compound  symmetry  case  functional  calculated electronic band gap [eV]  measured
NbBaSb$_2$O$_8$  P$\bar{3}$m1  -  HSE  0.00  -
Mn$_2$WGe  P4/mmm  (001) in-plane biaxial strain of +0.75%  SCAN  0.00  -
BiTl$_2$O$_5$  C2/c  under uniaxial strain of -2.25% in the [100] direction  DFT-LDA  0.00  -
C$_9$H$_5$F$_3$MoO$_3$  P1  pressurized to 4 GPa  DD-r2SCANH  5.65  -
Mo$_2$TiS$_2$Se$_4$  P3m1  pressurized to 0.5 GPa  HSE  0.00  -
WMo6  C2/m  +1.6% biaxial strain in the (001) plane  SG4  0.00  -
dimercury diiodide  I4/mmm  pressurized to 0.5 GPa  DD-RSH-CAM  2.36  HgI (I4/mmm): band gap = 2.37 eV (at 300 K, by optical absorption, on a single crystal)
CuTl$_2$Cl$_2$Br$_2$  I4/mmm  -  OFR2  0.00  -
AuIn2  Fm-3m  +3.6% shear strain between [001] and [110]  HISS  0.00  unstrained AuIn2 (Fm-3m): band gap = 0 eV (a metal, no gap)
Pt$_2$ZrSe$_4$Te$_2$  Cm  -  HSE06+D3(BJ)  0.39  -
Sn$_3$Hg$_3$Se$_4$Te$_2$  C2/m  -  HSE03  0.00  -
In$_3$BN$_2$P$_2$  P3m1  (0001) in-plane biaxial strain of -1.2%  MS1  0.00  -
AuCoBa$_4$  C2/m  using the Ba$_4$PtAu cell parameters  r²SCAN  0.00  -
rock salt barium monosulfide  Fm$\bar{3}$m  biaxially strained by +2.4% in the (111) plane, cell otherwise fixed  mBEEF  2.99  unstrained BaS (Fm-3m): band gap = 3.78 eV
Mg2Cd3ZnO6  P2/m  -  r²SCAN  0.78  -
Ca4Sn2S3O5  Pm  -  HSE  1.91  -
Cu$_5$In$_4$Co  P3m1  -  SOGGA  0.00  -
rubidium ferrate(VI)  Cmcm  ferromagnetic configuration  HSE  3.15  -
Fe$_2$ScY$_5$O$_2$  Amm2  -  PBEsol+DMFT  0.00  -
Zr$_2$SnSrO$_6$  R3  -  HSE  4.07  -
ordered Ga$_{0.5}$Al$_{0.5}$As$_{0.25}$Sb$_{0.75}$  Fmm2  -  HSE  0.96  -
Cd$_2$Nb$_5$  I4/mmm  -  r²SCAN  0.00  -
PtO$_2$F  C222$_1$  -  r²SCAN  0.00  -
SbGa3N4  Cm  -  HSE  2.13  -